With r2SCAN, we obtain for Ta2SnO6 (space group C2/c) (-3% biaxial strain in the (010) plane) (remark: doubtful) an average electron effective mass of 1.59 m₀.

With WC, we obtain for triclinic Ag$_2$GeS$_3$ (space group #1) (remark: doubtful: it includes the strain energy of another functional's geometry) an E$_{form}$ of -0.10 eV atom⁻¹. As measured, Ag2GeS3 (Cmc21) has a formation enthalpy of -198 kJ/mol (298 K, EMF).

Calculations on AlCo3 (space group Pm-3m) (-1.5% biaxial strain in the (001) plane) with PBEsol yield a density ρ of 7.753 g/cm3, an average nearest-neighbor distance of 2.456 Å, a shortest Co nearest-neighbour distance of 2.456 Å, a longest Co–X distance (X = first-shell neighbor) of 2.507 Å and a strain perpendicular to the (001) plane of 2.553 %.

With HSE06, we obtain for orthorhombic NbIn$_3$O$_7$ (space group #20) a calculated direct band gap of 2.801 eV and a hole eff. mass (directional harmonic avg.) of 1.422 m₀.

With r2SCAN, we obtain for tetragonal SnAlAg$_4$Sb$_2$ (space group #115) a V/N of 21.8 Å3/atom.

With r2SCAN, we obtain for cubic Cu$_{16}$AuAg$_3$Hf$_4$ (space group #215) a unit-cell edge length a of 6.897 Å, a density ρ of 11.39 g/cm3, an average nearest-neighbor distance of 2.572 Å, a shortest Cu nearest-neighbour distance of 2.430 Å and a longest Cu–X distance (X = first-shell neighbor) of 2.454 Å.

With PBEsol, we obtain for orthorhombic NiPd (space group #63) (FM state) an average DOS within approximately ±0.4 eV of the Fermi level of 1.586 states/eV per atom, a DOS spin polarization near E$_F$ of -60.80 % and a maximum spin magnetic moment on a single atom of 0.799 μB.

Calculations on monoclinic Ir$_4$Zr$_4$Si$_3$Ge (space group #6) (-1.5% axial strain in the [100] direction) with MACE-MPA-0 (machine-learned potential) yield an energy difference ΔE with respect to the unstrained lattice of 2.329 meV per atom and a longitudinal stress in uniaxial tension (+) or compression (−) of -3.011 GPa.

Calculations on Cs2HI (space group P4/mbm) (+1% biaxial strain in the (001) plane, other dimensions held) with MS2 yield an average electron effective mass of 0.71 m₀.

Calculations on rhombohedral HfBi$_2$SrO$_6$ (space group #146) with MACE-MPA-0+D3(BJ) (machine-learned potential) yield a C44 of 35.14 GPa, a VRH Poisson's ratio of 0.397, a polycrystalline longitudinal sound velocity of 4.010 km s⁻¹, a polycrystalline transverse sound velocity of 1.658 km s⁻¹ and an elastic-constant Debye temperature T$_D$ of 223.3 K.

With B3PW91, we obtain for trigonal Ga$_2$In$_4$Se$_5$S (space group #156) (+2.4% strain along [1$\bar{1}$00], no Poisson relaxation) (remark: doubtful: a control may not isolate what it is meant to, or may not be quite as described) a calculated bandgap energy of 1.31 eV.

With PET-OMAD-S (machine-learned potential), we obtain for rhombohedral Ge$_4$SnSTe$_4$ (space group #166) (remark: without LO-TO splitting) a highest optical phonon frequency at Γ of 201 cm⁻¹.

Calculations on monoclinic Ag$_3$NaFr$_4$S$_4$ (space group #12) with TASK yield a calculated direct band gap of 3.502 eV.

Calculations on rhombohedral TlScK$_2$Br$_6$ (space group #146) with PBEsol yield a density ρ of 3.807 g/cm3, an average nearest-neighbor distance of 2.815 Å, a unit-cell edge length a of 7.853 Å, a unit cell dimension c of 39.54 Å and an average first-shell bond length around the Br site of 2.644 Å.

Calculations on rhombohedral BiLaZn$_2$O$_6$ (space group #148) with MACE-MPA-0+D3(BJ) (machine-learned potential) yield a K$_0$ of 127 GPa.

With r2SCAN, we obtain for MgZnLa2In2 (space group Cmme) an E$_{form}$ of -0.42 eV atom⁻¹.

With HLE16, we obtain for rhombohedral MgPbSSe (space group #166) a calculated bandgap energy of 1.49 eV.

Calculations on tetragonal Nb$_5$V$_3$ (space group #123) with r2SCAN yield a calculated bandgap energy of 0.00 eV.

Calculations on trigonal BiCdZnNaKSb (space group #156) with PET-OMAD-S (machine-learned potential) (remark: without LO-TO splitting) yield a highest optical phonon frequency at Γ of 164 cm⁻¹.

Calculations on rhombohedral Al$_3$Ga$_2$In$_2$Sb$_7$ (space group #160) with r2SCAN yield a unit-cell edge length a of 4.436 Å, a unit cell dimension c of 76.21 Å, a density ρ of 4.995 g/cm3 and an average nearest-neighbor distance of 2.688 Å.

With PBEsol+SOC, we obtain for cubic Co (space group #225) (-2% axial strain in the [001] direction) a net magnetic moment μ of 1.62 Bohr magnetons per atom. Experiment gives unstrained Co (close-packed cubic, Fm-3m) a saturation moment per atom of 1.7 μB.

With rev-vdW-DF2, we obtain for monoclinic AlInCl$_6$ (space group #5) a Hill-averaged shear modulus G$_H$ of 10.35 GPa, an isotropic Young's modulus in the Voigt–Reuss–Hill (VRH) scheme of 26.38 GPa and a VRH Poisson's ratio of 0.274.

With PBEsol, we obtain for rhombohedral TlLi$_2$AsI$_6$ (space group #148) a V/N of 35.9 Å3/atom.

Calculations on trigonal Pr$_2$O$_2$S (space group #164) ((11$\bar{2}$0) in-plane biaxial strain of +1.5%) with PBEsol yield a V/N of 17.8 Å3/atom.

With vdW-DF-cx, we obtain for trigonal Pb$_6$Se$_5$Te (space group #164) (remark: doubtful) a hole eff. mass (directional harmonic avg.) of 0.127 m₀.

Calculations on hexagonal Cu$_3$V (space group #194) with LDA (remark: not the ground state; doubtful: it includes the strain energy of another functional's geometry) yield an E$_{form}$ of 0.27 eV atom⁻¹.

With r2SCAN, we obtain for rhombohedral CrZn$_3$O$_6$ (space group #146) a calculated direct band gap of 0.567 eV.

With r2SCAN, we obtain for tetragonal VZnCu$_2$S$_4$ (space group #121) (in the unit cell of Cu$_2$ZnSnS$_4$) a net magnetic moment μ of 0.12 Bohr magnetons per atom.

With TASK, we obtain for cubic Mn$_4$MoTi (space group #216) an average DOS within approximately ±0.2 eV of the Fermi level of 1.408 states/eV per atom.

Calculations on B1 RbF (-1% axial strain in the [001] direction) with HSE06@PBE yield a calculated direct band gap of 7.981 eV. In the lab, unstrained RbF (Fm-3m) shows a band gap of 10.3 eV.

Calculations on triclinic BiAg$_6$SbTe$_4$Se$_4$ (space group #1) with PET-MAD-S 1.6 (machine-learned potential) yield a Hill-averaged shear modulus G$_H$ of 7.42 GPa, an isotropic Young's modulus in the Voigt–Reuss–Hill (VRH) scheme of 20.63 GPa, a VRH Poisson's ratio of 0.389, a polycrystalline longitudinal sound velocity of 2.590 km s⁻¹, a polycrystalline transverse sound velocity of 1.102 km s⁻¹ and an elastic-constant Debye temperature T$_D$ of 118.5 K.

Calculations on In3AlO6 (space group R3) (at 9 GPa) with mBJ (remark: doubtful) yield a hole eff. mass (directional harmonic avg.) of 2.715 m₀.